hexagonal SnSSe (space group #186), ultrathin sheet, 2 layers thick; PBEsol+D3 (remark: doubtful); ionization energy: 6.27 eV
BaSe2 (space group C2/c), (010) surface, 7.2 Å film; HSE06@PBE; ionization energy: 4.35 eV
monoclinic hafnium oxide(010) (space group #14), 7.8 Å thick film; r2SCAN; ionization energy: 3.92 eV
rhombohedral ordered Ga0.5Al0.5P(11-20) (space group #160), 3.9 Å thick film; PBEsol; ionization energy: 5.81 eV
rhombohedral SnPbSSe(11-20) (space group #160), 10.5 Å thick film; HSE06; ionization energy: 4.57 eV
trigonal Al3P2As(11-20) (space group #156), 9.8 Å thick film; PBEsol; ionization energy: 5.56 eV
monoclinic Bi4SSe3Te2 (space group #12), ultrathin sheet, 1 ML; PBE+D4; ionization energy: 5.36 eV
trigonal Al2InCaAs(11-20) (space group #156), 4.4 Å thick film; PBE; ionization energy: 4.15 eV
alpha-germanium telluride(11-20), 22.9 Å thick film; PBE; ionization energy: 4.56 eV
MgZnO2 (space group R-3m), (11-20) surface, 9.1 Å film; HSE06; ionization energy: 5.88 eV
tetragonal MgKAs(100) (space group #129), 4.6 Å thick film; RPBE; ionization energy: 2.27 eV
alpha-cadmium sulfate(100), 6.6 Å thick film; HSE06@PBE; ionization energy: 8.94 eV
monoclinic indium monotelluride (InTe) (space group #12), (110) face, 8.3 Å thick film; PBE; ionization energy: 5.16 eV
zinc telluride (ZnTe), (110) face, 8.7 Å thick film; r²SCAN+D4; ionization energy: 5.43 eV; vs measured: ionisation energy = 5.76 eV ((110) face)
trigonal ordered InAs0.5P0.5(11-20) (space group #156), 6.3 Å thick film; PBE0@PBE; ionization energy: 6.06 eV
alpha-NaFeO2-type SrHfN2 (space group R-3m), (11-20) surface, 6.6 Å film; PW91; ionization energy: 2.22 eV
aluminum chloride (AlCl3), ultrathin sheet; r2SCAN; ionization energy: 8.31 eV
monoclinic Sb4AsTe4Br (space group #8), ultrathin sheet, 1 ML; vdW-DF-cx (remark: doubtful); ionization energy: 5.27 eV
Bi5SbTe3Se6, ultrathin sheet; LDA (remark: doubtful); ionization energy: 5.56 eV
NaAgO2 (space group C2/m), (100) surface, 5.6 Å film; PBEsol+D3(BJ); ionization energy: 5.53 eV
CdZn2Se3 (space group P63mc), (10-10) surface, 7.1 Å film; PBE; ionization energy: 5.56 eV
orthorhombic AlGa2Sb3(010) (space group #44), 19.5 Å thick film; RPBE; ionization energy: 4.34 eV
AlSb (space group F-43m), (110) surface, 8.8 Å film; PBE; ionization energy: 4.87 eV; vs measured: ionisation energy = 5.22 eV ((110) face)
trigonal ordered Mg0.5Zn0.5Se(11-20) (space group #156), 6.2 Å thick film; PBEsol; ionization energy: 5.96 eV